Calculated properties

Q: What does HSE06 give for Ta2RuCo5 (space group Cmmm)?
A: The calculated band gap is 0.00 eV.

Task: estimate the r²SCAN result for a (10-10) slab of WCoGe (space group P-62m, No. 189) (10.4 Å thick film) (remark: doubtful).
Answer: calculated band gap 0.00 eV

Task: estimate the r2SCAN-L result for ordered Cd0.8Hg0.2S0.8Te0.2 (space group Imm2, No. 44).
Answer: calculated band gap 0.51 eV

Task: estimate the SCAN0 result for IrAsSe (space group P213, No. 198).
Answer: calculated band gap 3.00 eV

Q: What does AM05 give for the (11-20) surface of MgTi2C (space group P63/mmc) (7.7 Å film)?
A: The calculated band gap is 0.00 eV.

Task: estimate the HSE06 result for LaPdAs (space group P63/mmc, No. 194).
Answer: calculated band gap 0.00 eV

Q: What does HSE06 give for a (010) slab of Ag2HgGeSSe3 (space group Cm, No. 8) (4.1 Å thick film)?
A: The calculated band gap is 2.80 eV.

Task: estimate the HSE06 result for a (001) slab of ordered CdS0.5Se0.5 (space group Pmmn, No. 59) (7.8 Å thick film).
Answer: calculated band gap 0.77 eV

Task: estimate the PBEsol result for the (11-20) surface of YTlSeTe (space group P-6m2) (4.2 Å film).
Answer: calculated band gap 2.05 eV

Task: estimate the HISS+SOC result for a (110) slab of HgSnBi2 (space group Fm-3m, No. 225) (13.5 Å thick film).
Answer: calculated band gap 0.00 eV

Task: estimate the HSE06 result for a (001) slab of AgAs2 (space group P21/c, No. 14) (7.7 Å thick film).
Answer: calculated band gap 0.00 eV

Task: estimate the HSE06 result for a (0001) slab of Au2Cu3 (space group R-3m, No. 166) (10.7 Å thick film).
Answer: calculated band gap 0.00 eV

Q: What does r²SCAN give for Ag2ZrCl6 (space group R-3, No. 148)?
A: The calculated band gap is 2.83 eV.

Q: What does HSE12 give for fergusonite terbium orthotantalate?
A: The calculated band gap is 5.32 eV.
When it is measured, the band gap is 4.0 eV (optical transmittance).

Q: What does vdW-DF-cx give for the (110) surface of PdCu2Al (space group F-43m) (4.2 Å film)?
A: The calculated band gap is 0.00 eV.

Q: What does LDA give for TiFeH (space group Pmma, No. 51)?
A: The calculated band gap is 0.00 eV.